First-principles data

* Hg7S2Se2Te3 [R3m]: DFT (r2SCAN) theoretical band gap 0.0 eV
* InGa3S4 [R3m, rhombohedral], at 8 GPa: vdW-DF-C09 theoretical band gap 1.0 eV
* Au6Si2O7 [C2/m, monoclinic]: TASK theoretical band gap 0.0 eV
* In5AlP4Bi2 [P3m1, trigonal]: DFT (r2SCAN) theoretical band gap 0.0 eV
* Sr2GeO4 [Cmce, orthorhombic], using the Sr2SnO4 cell parameters: TM (remark: doubtful) theoretical band gap 2.0 eV
* Bi2Si2O7 [C2/m, monoclinic], (001)-plane biaxial strain: +0.5%: GW (G0W0 from HSE06) theoretical band gap 4.1 eV
* ZrTaPt8 [Cmmm, orthorhombic]: DFT-PBEsol theoretical band gap 0.0 eV
* Cu2ZnSiS3Te [Cc, monoclinic]: B1WC theoretical band gap 1.1 eV
* Y2TeS [P63/mmc, hexagonal]: hybrid DFT (HSE06) theoretical band gap 0.0 eV
* CaCr7O12 [Im-3, cubic]: DFT (r2SCAN) theoretical band gap 0.0 eV
* HfSSe [C2/m, monoclinic], at 3 GPa: rev-vdW-DF2 theoretical band gap 0.2 eV
* Na2TlBr3 [Immm, orthorhombic]: hybrid DFT (HSE06) theoretical band gap 3.9 eV
* Y2Mn2Ga2B [C2/m, monoclinic], (100)-plane biaxial strain: +0.5%: DFT (r2SCAN) theoretical band gap 0.0 eV
* PbSi6CGe6 [R3m, rhombohedral]: SG4 theoretical band gap 0.0 eV
* Be2STe [I-42d, tetragonal]: SCAN0 theoretical band gap 3.8 eV
* MgZnPt6 [Fm-3m, cubic]: DFT (r2SCAN) theoretical band gap 0.0 eV
* WS2 [P-6m2, hexagonal], at 0.5 GPa: DFT (LDA) theoretical band gap 1.0 eV [observed: WS2 (P-6m2): optical gap = 1.97 eV (film, 1 layer, optical absorption edge)]
* Gd4BiSbO4 [P4/mmm, tetragonal]: PBEsol+SOC theoretical band gap 0.0 eV
* anti-rutile Ti2N, +2.4% equibiaxial strain in (100), other strain components zero: hybrid DFT (HSE06) theoretical band gap 0.0 eV
* Hg2Cd2S2TeSe [P4/mmm, tetragonal]: DFT (r2SCAN) theoretical band gap 0.0 eV
* Ti3IrPt2Si3 [P3m1, trigonal]: DFT-PBEsol theoretical band gap 0.0 eV
* cubic ZrO2 [Fm-3m, cubic]: WC theoretical band gap 3.3 eV [observed: band gap = 5.8 eV (cubic fluorite, indirect)]
* C2H6Mg [P21/c, monoclinic], using the C2H6Zn cell parameters: HSE06+D3(BJ) theoretical band gap 3.7 eV
* Ta4VPd [Amm2, orthorhombic], [100] axis strained uniaxially by +1%: DFT (r2SCAN) theoretical band gap 0.0 eV